First-principles data

## ScZrSnN (space group P$\bar{3}$m1, No. 164), cell parameters taken from ScTiSnN
DFT (r2SCAN) results
density of states N(E) averaged over approximately E$_{F}$ ± 0.2 eV: 0.303 states/eV per atom

## TaNi3 (space group Pm-3n)
DFT (r2SCAN) results
density of states N(E) averaged over approximately E$_{F}$ ± 0.2 eV: 0.879 states/eV per atom

## Mg$_{4}$BiSbAs$_{2}$O$_{12}$ (space group Amm2, No. 38)
mBEEF results
average electron effective mass: 0.86 m₀

## TiSn$_{3}$S$_{5}$Se$_{3}$ (space group P3m1, No. 156)
DFT (PBEsol) results
remark: doubtful: it includes the strain energy of another functional's geometry
E$_{form}$: -0.56 eV/atom

## ordered GaP$_{0.25}$As$_{0.25}$Sb$_{0.5}$ (space group I$\bar{4}$, No. 82), cell parameters taken from In$_{4}$PAsSb$_{2}$
DFT (r2SCAN) results
average nearest-neighbor distance ⟨d$_{NN}$⟩: 2.648 Å
mean bond length between the Ga site and its 4 nearest neighbours: 2.721 Å

## TiAu$_{2}$ (space group P2/m, No. 10)
HISS results
computed energy band gap: 0.00 eV

## La2AuZn (space group Pm)
hybrid DFT (HSE06) results
computed energy band gap: 0.00 eV

## B2 VRu
DFT (PBEsol) results
volume per atom: 13.1 Å3/atom
measured: volume = 13.37 Å³/atom (diffraction)

## Hf$_{2}$AlN (space group Immm, No. 71)
hybrid DFT (HSE06) results
computed energy band gap: 0.00 eV

## SrIn$_{2}$I$_{4}$ (space group C2/m, No. 12), at 2 gigapascals
DFT (r2SCAN) results
lowest optical-branch frequency at the BZ center (negative for an imaginary mode): 28.95 1/cm
relative permittivity ε$_{r}$ (electronic contribution, averaged over directions): 5.508
zero-frequency electronic refractive index (directional average): 2.347

## rhombohedral Bi, (11$\bar{2}$0) plane strained biaxially by -1.6%
DFT (PBEsol) results
density of states N(E) averaged over approximately E$_{F}$ ± 0.2 eV: 0.094 states/eV per atom
strain energy E$_{s}$: 3.977 meV atom⁻¹
average in-plane normal stress (+ tensile, − compressive): -1.232 GPa

## RhAg$_{2}$ (space group I4/mmm, No. 139)
DFT (PBEsol) results
density of states N(E) averaged over approximately E$_{F}$ ± 0.2 eV: 0.994 states/eV per atom
average band velocity magnitude at E$_{F}$: 3.595 10⁵ m/s
spin polarization near the Fermi level: -19.72 %
isotropic shear modulus μ (Hill approximation): 52.05 GPa
Young's modulus (Voigt–Reuss–Hill average): 140.9 GPa
C11: 252.8 GPa

## Ag2ZnHfTe4 (space group I-42m)
PET-MAD-S 1.6 (machine-learned potential) results
volume per atom: 32.0 Å3/atom

## Ni$_{2}$In$_{2}$Sb (space group P$\bar{3}$m1, No. 164)
DFT (PBEsol) results
E$_{form}$: -0.11 eV/atom

## Mg$_{3}$Ca (space group Fm$\bar{3}$m, No. 225)
DFT-LDA results
remark: doubtful: the k-mesh, or the interpolation on it, may be too coarse
density of states N(E) averaged over approximately E$_{F}$ ± 0.2 eV: 0.593 states/eV per atom
average band velocity magnitude at E$_{F}$: 6.061 10⁵ m/s

## hexagonal close-packed Ti, (10$\bar{1}$0) plane strained biaxially by +2.4%
LDA (VWN) results
computed energy band gap: 0.00 eV
measured: unstrained Ti (P63/mmc): band gap = 0 eV (a metal, no gap)

## Mg$_{2}$Ga$_{2}$S$_{2}$Se$_{3}$ (space group P$\bar{3}$m1, No. 164)
rVV10 results
bulk modulus: 40 GPa

## Ti3Co (space group Immm)
hybrid DFT (HSE06) results
remark: without LO-TO splitting
highest-frequency Γ mode without LO–TO splitting: 307 1/cm

## In$_{2}$Ga$_{5}$N$_{4}$As$_{3}$ (space group Cm, No. 8)
MS0 results
density of states N(E) averaged over approximately E$_{F}$ ± 0.4 eV: 0.067 states/eV per atom

## AgCuBi (space group C2/m, No. 12)
hybrid DFT (HSE06) results
density of states N(E) averaged over approximately E$_{F}$ ± 0.2 eV: 0.337 states/eV per atom

## NiCu$_{3}$ (space group Pmmm, No. 47)
DFT (r2SCAN) results
volume per atom: 11.1 Å3/atom

## ordered W$_{0.75}$Mo$_{0.25}$SO (space group Pm, No. 6), -3% axial strain along [100] at fixed cross-section
rVV10 results
remark: without LO-TO splitting
highest-frequency Γ mode without LO–TO splitting: 622 1/cm

## ordered Sc$_{0.5}$Al$_{0.5}$BN$_{2}$ (space group Pm, No. 6)
SevenNet-0 (machine-learned potential) results
lowest optical-branch frequency at the BZ center (negative for an imaginary mode): 163.2 1/cm

## NaGaO$_{2}$ (space group I$\bar{4}$2d, No. 122)
DFT-LDA results
lowest optical-branch frequency at the BZ center (negative for an imaginary mode): 144.7 1/cm

## Ta$_{2}$Ti$_{3}$C$_{2}$N$_{3}$ (space group P3m1, No. 156), cell parameters taken from Ta$_{2}$Mo$_{3}$C$_{2}$N$_{3}$
hybrid DFT (HSE06) results
net magnetic moment μ: 0.19 Bohr magnetons per atom

## Rh2CuSi (space group Fm-3m)
r2SCAN+SOC results
computed energy band gap: 0.00 eV

## CaO$_{3}$ (space group Aea2, No. 41)
r2SCAN+D3(BJ)-ATM results
computed energy band gap: 3.00 eV

## ZnBi$_{2}$ZrO$_{6}$ (space group R3, No. 146)
LDA+U results
volume per atom: 12.9 Å3/atom

## Pb3Ge3S2Se2Te2 (space group Cm)
DFT (PBEsol) results
volume per atom: 26.4 Å3/atom

## PbMg$_{3}$SeTe$_{3}$ (space group Pmm2, No. 25)
DFT (r2SCAN) results
volumetric mass density: 4.394 g/cm^3
average nearest-neighbor distance ⟨d$_{NN}$⟩: 2.734 Å
unit-cell edge length a: 4.655 Å
unit-cell parameter b: 9.095 Å
cell parameter along the c axis: 6.622 Å
mean bond length between the Mg site and its 4 nearest neighbours: 2.775 Å

## Cu$_{8}$SeO$_{3}$ (space group F$\bar{4}$3m, No. 216)
DFT (PBEsol) results
orientationally averaged effective hole mass (harmonic average): 0.396 m₀
highest zone-center phonon frequency of the computed cell: 724.9 1/cm

## CaTaO$_{3}$ (space group R3c, No. 161)
DFT (PBEsol) results
bulk modulus: 165 GPa